First-principles data

When alpha-LiAlSi2O6 is calculated with r2SCAN, the average volume per atom is 9.7 Å3/atom. Experimentally, it has a volume of 9.74 Å³/atom (diffraction).